DFT results

Compound; Space group; Case; Functional; Remark; Result; experimental value
TaLiS2; P63/mmc, No. 194; -; PBE; -; computed smallest direct gap 0.749 eV; -
In4Al2B2Sb3As5; Pm, No. 6; -; SCAN; doubtful: it includes the strain energy of another functional's geometry; energy relative to the Amm2 order 10.76 meV/atom; -
SnSiO4; P63; -; MACE-MPA-0 (machine-learned potential); without LO-TO splitting; top optical phonon 1062 cm-1; -
CdMnTe2; Pmmm, No. 47; +2.4% [010]/[100] shear strain; PBEsol; -; "largest spin moment on one atom 3.993 μB; energy relative to the unstrained cell 1.874 meV/atom; shear stress 1.013 GPa"; -
chalcopyrite CdSnP2; I-42d; -; PBEsol; -; volume 25.1 Å³/atom; -
rock-salt GaAs; -; -; PBE; -; energy of formation -0.04 eV/atom; GaAs (F-43m): formation enthalpy -71 kJ/mol (298 K, thermochemical tables)
WMoGe2Si2; P4mm; -; MACE-MPA-0 (machine-learned potential); -; volume 14.4 Å³/atom; -
PbSi3C4; P3m1; -; GFN1-xTB (tight binding); without LO-TO splitting; top optical phonon 869 cm-1; -
anticotunnite Rb2Te; Pnma; on the lattice of Cs2Te; r2SCAN+rVV10; -; computed band gap 2.02 eV; unstrained Rb2Te (phase not stated): band gap 3.3 eV
ordered Sb0.5P0.5AsAl; Imm2, No. 44; -; PBEsol+D3(BJ); doubtful: it includes the strain energy of another functional's geometry; energy of formation 0.00 eV/atom; -
PtSe2; -; sheet, on the lattice of ZrSe2; LDA; -; computed band gap 1.29 eV; -
CdSnO2; P4mm, No. 99; -; HSE06@PBE; -; computed band gap 1.12 eV; -
ordered Ge0.625Sn0.375; P3m1, No. 156; -; PBEsol; -; volume 27.1 Å³/atom; -
Sn2SeTe; -; sheet; PBEsol; -; energy of formation -0.25 eV/atom; -
ordered In0.5Ga0.5As0.5Sb0.5; P3m1, No. 156; -; PBE; -; volume 29.9 Å³/atom; -
A15 Ta3Ge; Pm-3n, No. 223; -; MACE-MPA-0 (machine-learned potential); -; energy of formation -0.20 eV/atom; -
NaLaAu4O8; I-4, No. 82; -; PBEsol; -; hole mass (harmonic mean over directions) 3.784 m_e; -
paraelectric LiTaO3; -; -; AM05; doubtful; mean electron mass 0.60 m_e; -
ordered InAs0.5Sb0.5; P3m1, No. 156; uniaxially strained by +3% along [0001]; HSE03; -; computed band gap 0.00 eV; InAs0.5Sb0.5 (alloy, zinc blende, F-43m): band gap 0.11 eV (film, 5 K, magneto-infrared transmission)
3R-MoSSe; R3m; -; PBE+D3(BJ); -; "density 6.259 g/cm³; mean distance to the nearest neighbour 2.444 Å; lattice constant a 3.216 Å; lattice constant c 18.39 Å; mean distance from the Mo site to its 6 nearest neighbours 2.464 Å"; -
β-Cu2P2O7; C2/m, No. 12; at 6 gigapascals; PBE; -; net moment 0.00 μB/atom; -
ordered MgSe0.5Te0.5; R3m, No. 160; -; LDA; -; computed band gap 1.48 eV; -
ZrBr2; Fm-3m, No. 225; -; PBEsol; -; "density of states within about 0.2 eV of the Fermi level 1.938 states/eV per atom; mean Fermi velocity 1.677 10⁵ m/s; Drude plasma energy (mean over directions) 2.714 eV; resistivity times mean free path, ρλ (mean over directions) 12.91 10⁻¹⁶ Ω m²"; -
Ru3PtNiSi5; P4mm, No. 99; -; PBE; -; "lattice constant a 2.955 Å; lattice constant c 14.66 Å; density 9.043 g/cm³; mean distance to the nearest neighbour 2.526 Å"; -